crystal	symmetry	case	method	remark	result	experiment
Mn3Co	P4/mmm	+1% biaxial strain in the (001) plane	DFT-PBE	doubtful	lattice parameter a 4.093 angstrom; lattice constant c 2.823 angstrom; crystal density 7.853 g cm⁻³; mean NN distance 2.486 angstrom; shortest Mn–neighbor distance in the first coordination shell 2.486 angstrom; maximum first-shell Mn–neighbour separation r_max 2.486 angstrom	-
MnP-type nickel germanide	-	-1.6% strain applied along the [100] axis	DFT-PBEsol	-	lattice parameter a 5.229 angstrom; b lattice parameter 3.473 angstrom; lattice constant c 5.742 angstrom; crystal density 8.365 g cm⁻³; mean NN distance 2.317 angstrom; shortest Ni–neighbor distance in the first coordination shell 2.317 angstrom	NiGe (Pnma): a = 5.381, b = 3.428, c = 5.811 Å (diffraction, on the paper's own axes)
gallium phosphide (GaP)	R-3m	-	DFT-PBEsol	-	lattice parameter a 3.827 angstrom; lattice constant c 19.07 angstrom; crystal density 4.148 g cm⁻³; mean NN distance 2.286 angstrom; shortest P–neighbor distance in the first coordination shell 2.203 angstrom; maximum first-shell P–neighbour separation r_max 2.368 angstrom	GaP (zincblende, F-43m): density 4.13 g/cm³ (300 K)
Lu3Ru2	P63/m	-	DFT-r2SCAN	-	lattice parameter a 7.423 angstrom; lattice constant c 4.607 angstrom; crystal density 10.98 g cm⁻³; mean NN distance 2.758 angstrom	-
Hf2TiSnS8	-	sheet, +1.5% uniaxial strain in its plane, at right angles to a shortest lattice vector	DFT-PBEsol	-	lattice parameter a 3.542 angstrom; b lattice parameter 12.57 angstrom; mean NN distance 2.481 angstrom; distance between the outermost atomic planes 3.078 angstrom; shortest S–neighbor distance in the first coordination shell 2.381 angstrom; maximum first-shell S–neighbour separation r_max 2.642 angstrom	-
Cd4TeSSe2	P3m1	+3% (0001) biaxial strain	DFT-PBEsol	-	lattice parameter a 4.448 angstrom; lattice constant c 27.46 angstrom; crystal density 5.415 g cm⁻³; mean NN distance 2.633 angstrom; shortest Cd–neighbor distance in the first coordination shell 2.531 angstrom; maximum first-shell Cd–neighbour separation r_max 2.816 angstrom	-
SnGeO4	P21/c	+1% biaxial strain in the (001) plane	DFT-PBEsol	-	lattice parameter a 5.529 angstrom; b lattice parameter 4.683 angstrom; lattice constant c 5.465 angstrom; crystal density 6.489 g cm⁻³; mean NN distance 1.920 angstrom; shortest Ge–neighbor distance in the first coordination shell 1.879 angstrom	-
Cs2RbI3	I4/mmm	-	DFT-PBEsol	-	lattice parameter a 5.338 angstrom; lattice constant c 22.58 angstrom; crystal density 3.777 g cm⁻³; mean NN distance 3.723 angstrom; shortest Rb–neighbor distance in the first coordination shell 3.679 angstrom; maximum first-shell Rb–neighbour separation r_max 3.775 angstrom	-
orthorhombic GeS	Pnma	-2.4% biaxial strain in the (100) plane	rev-vdW-DF2	-	lattice parameter a 10.65 angstrom; b lattice parameter 3.596 angstrom; lattice constant c 4.175 angstrom; crystal density 4.348 g cm⁻³; mean NN distance 2.443 angstrom; shortest Ge–neighbor distance in the first coordination shell 2.443 angstrom	GeS (Pnma): a = 10.44, b = 3.65, c = 4.3 Å (diffraction, on the paper's own axes); unstrained GeS (orthorhombic, Pnma): density 4.24 g/cm³ (single crystal, calculated from X-ray cell)
LiAgF2	P4/mmm	-	DFT-PBE	-	lattice parameter a 3.402 angstrom; lattice constant c 4.755 angstrom; crystal density 4.610 g cm⁻³; mean NN distance 2.377 angstrom	-
Mo3WSi8	Immm	-	DFT-r2SCAN	-	lattice parameter a 4.535 angstrom; b lattice parameter 7.816 angstrom; lattice constant c 9.070 angstrom; crystal density 7.194 g cm⁻³; mean NN distance 2.585 angstrom; shortest Si–neighbor distance in the first coordination shell 2.573 angstrom	-
Eu2GaAl3	R-3m	-	DFT-PBEsol	-	lattice parameter a 5.575 angstrom; lattice constant c 13.79 angstrom; crystal density 6.103 g cm⁻³; mean NN distance 2.950 angstrom	-
ZrSnTe4	P3m1	+1.6% biaxial strain in the (0001) plane	PBE+D3(BJ)	-	lattice parameter a 4.067 angstrom; lattice constant c 12.92 angstrom; crystal density 6.460 g cm⁻³; mean NN distance 2.933 angstrom; shortest Te–neighbor distance in the first coordination shell 2.918 angstrom; maximum first-shell Te–neighbour separation r_max 2.956 angstrom	-
CuMgSe2	R3m	+1% strain applied along the [0001] axis	DFT-PBEsol	-	lattice parameter a 3.970 angstrom; lattice constant c 20.12 angstrom; crystal density 4.459 g cm⁻³; mean NN distance 2.421 angstrom; shortest Cu–neighbor distance in the first coordination shell 2.389 angstrom; maximum first-shell Cu–neighbour separation r_max 2.394 angstrom	-
TlIn2P3	I-4m2	-	DFT-PBE	-	lattice parameter a 4.253 angstrom; lattice constant c 18.01 angstrom; crystal density 5.372 g cm⁻³; mean NN distance 2.593 angstrom	-
Nb3VO8	Cmmm	-	DFT-r2SCAN	-	lattice parameter a 6.707 angstrom; b lattice parameter 6.769 angstrom; lattice constant c 6.070 angstrom; crystal density 5.516 g cm⁻³; mean NN distance 2.000 angstrom	-